[DFT-PBEsol] dolomite-type C2CdMgO6 (R-3, #148), Li dopant on a Mg site (Li_{Mg}), 1 in 4 (remark: doubtful: it includes the strain energy of another functional's geometry): substitution energy = 3.50 eV
[DFT-PBE] monoclinic Cd2S3Te3Zn4 (Cm, #8): V/N = 26.5 Å³/atom
[HSE06@PBE] Ga8Se7S (Cm), sheet, 2 layers (remark: doubtful): CBM depth below vacuum = 3.74 eV
[r2SCAN+D3(BJ)-ATM] (110) rutile germanium(IV) oxide surface, 12.5 Å film: CBM depth below vacuum = 5.96 eV
[DFT-PBE] (010) monoclinic Ga2InN3 surface (Cm, #8), 10.0 Å film: γ_surf = 1.40 J/m2
[PBE+D3(BJ)] hexagonal MoS4W (P-6m2, #187), neutral interstitial O atom (O_{i}), 24-atom cell: theoretical largest gap near EF = 0.676 eV, theoretical HOMO-LUMO energy gap ΔEHL = 0.676 eV; vs experiment: undoped MoS4W (alloy, P63/mmc): band gap 1.4 eV (photoluminescence at ambient conditions)
[DFT-PBE] Zr2TiSiO8 (I-4m2), Nb substituting for Zr (site 1 of 2), 1 in 6 (remark: doubtful): net spin magnetization integrated over the cell = 0.999 μB
[rigid-ion Morse (force field)] rhombohedral scandium orthoaluminate (R3c, #161): V/N = 10.0 Å³/atom; vs experiment: ScAlO3 (Pnma): volume 9.30 Å³/atom (293 K, diffraction)
[MACE-MPA-0 (machine-learned potential)] C54 TiSi2 (Fddd), (010) surface, 6.1 Å film: γ_surf = 1.98 J/m2
[HSE06@PBE] trigonal MgS3Zn2 (P3m1, #156): theoretical largest gap near EF = 3.535 eV, theoretical HOMO-LUMO energy gap ΔEHL = 3.535 eV
[MACE-MPA-0 (machine-learned potential)] cubic La4SSe3 (Pm-3m, #221), I dopant on a S site (I_{S}), 1 in 4: substitution energy = 1.93 eV
[DFT-PBEsol] (11-20) trigonal CGeSiSn surface (P3m1, #156), 3.7 Å film: γ_surf = 0.84 J/m2